DFT results

We ran DFT-r2SCAN on ceria (CeO2) (Fm-3m) ([110] axis strained uniaxially by +0.8%) (remark: without LO-TO splitting) and found that its highest optical phonon frequency at Γ is 436 cm-1. Experimentally, unstrained CeO2 (cubic fluorite, Fm-3m) has a highest zone-centre phonon of 462 cm⁻¹ (powder, Raman spectroscopy).
When CdZnSi2As4 (I-4) (+2% biaxial strain in the (100) plane, other dimensions held) is calculated with DFT-r2SCAN (remark: without LO-TO splitting), the highest optical phonon frequency at Γ is 373 cm-1.
We ran DFT-r2SCAN on K2SrTa2O7 (I4/mmm) (at 3 GPa) (remark: without LO-TO splitting) and found that its highest optical phonon frequency at Γ is 825 cm-1.
We ran AM05 on ScCuAl2 (P4/mmm) (remark: without LO-TO splitting) and found that its highest optical phonon frequency at Γ is 366 cm-1.
When MnP-type palladium monosilicide (-3.6% biaxial strain in (100), no Poisson relaxation) is calculated with PET-OMat-S (machine-learned potential) (remark: without LO-TO splitting), the highest optical phonon frequency at Γ is 410 cm-1.
We ran DFT-r2SCAN on W5Au (Cmmm) (remark: without LO-TO splitting) and found that its highest optical phonon frequency at Γ is 205 cm-1.
When Ag2CdSiTe4 (I-42m) is calculated with PET-OMAD-S+D3(BJ) (machine-learned potential) (remark: without LO-TO splitting), the highest optical phonon frequency at Γ is 356 cm-1.
When TiHfTaGe6 (P2) (4.5 GPa) is calculated with DFT-PBEsol (remark: without LO-TO splitting), the highest optical phonon frequency at Γ is 293 cm-1.
When TiV4W (F-43m) is calculated with MACE-MPA-0 (machine-learned potential) (remark: without LO-TO splitting), the highest optical phonon frequency at Γ is 196 cm-1.
When SrCo2Sn2 (I4/mmm) is calculated with DFT-PBEsol (remark: without LO-TO splitting), the highest optical phonon frequency at Γ is 249 cm-1.
When Ba2IrO4 (I4/mmm) (+1% biaxial strain in (110), no Poisson relaxation) is calculated with DFT-r2SCAN (remark: without LO-TO splitting), the highest optical phonon frequency at Γ is 526 cm-1.
We ran rVV10 on NbWS3Se (P3m1) (remark: without LO-TO splitting) and found that its highest optical phonon frequency at Γ is 388 cm-1.
When pyrite-type tin dioxide ([111] axis strained uniaxially by -0.5%) is calculated with DFT-PBEsol (remark: without LO-TO splitting), the highest optical phonon frequency at Γ is 633 cm-1. Experiment gives unstrained SnO2 (rutile, P42/mnm) a highest zone-centre phonon of 779.2 cm⁻¹ (powder, Raman).
When BeCu2BrCl3 (Cm) (-2.4% biaxial strain in (010), no Poisson relaxation) is calculated with DFT-HSE06 (remark: without LO-TO splitting), the highest optical phonon frequency at Γ is 562 cm-1.
We ran SevenNet-0 (machine-learned potential) on InTiF5 (Imm2) (remark: without LO-TO splitting) and found that its highest optical phonon frequency at Γ is 505 cm-1.
We ran DFT-r2SCAN on Si3Sb4 (P63/m) (remark: without LO-TO splitting) and found that its highest optical phonon frequency at Γ is 345 cm-1.
We ran PET-OMat-S (machine-learned potential) on Ir4Fe (R-3m) (remark: without LO-TO splitting) and found that its highest optical phonon frequency at Γ is 273 cm-1.
We ran PET-MAD-S 1.6 (machine-learned potential) on Rb2Na2SeTe (P4mm) (remark: without LO-TO splitting) and found that its highest optical phonon frequency at Γ is 194 cm-1.
We ran DFT-PBEsol on BaCu2O2 (I41/amd) (+3% shear, axes [100] and [001]) (remark: without LO-TO splitting) and found that its highest optical phonon frequency at Γ is 611 cm-1.
When Cs2LiInCl6 (P-3m1) is calculated with PET-OMat-S (machine-learned potential) (remark: without LO-TO splitting), the highest optical phonon frequency at Γ is 309 cm-1. In the lab, Cs2LiInCl6 (R-3m) shows a highest zone-centre phonon of 321 cm⁻¹ (powder, Raman).
We ran PET-OMat-S (machine-learned potential) on TaW2MoP4 (P-6m2) (remark: without LO-TO splitting) and found that its highest optical phonon frequency at Γ is 447 cm-1.
When Ni2AgZn (P4/mmm) (6 GPa) is calculated with PET-OMat-S (machine-learned potential) (remark: without LO-TO splitting), the highest optical phonon frequency at Γ is 253 cm-1.
We ran DFT-PBEsol on In2BAlAs4 (R3m) (remark: without LO-TO splitting) and found that its highest optical phonon frequency at Γ is 608 cm-1.
We ran rVV10 on beryllium selenide (P-3m1) (remark: without LO-TO splitting) and found that its highest optical phonon frequency at Γ is 483 cm-1. As measured, BeSe (F-43m) has a highest zone-centre phonon of 501 cm⁻¹ (film, Raman scattering).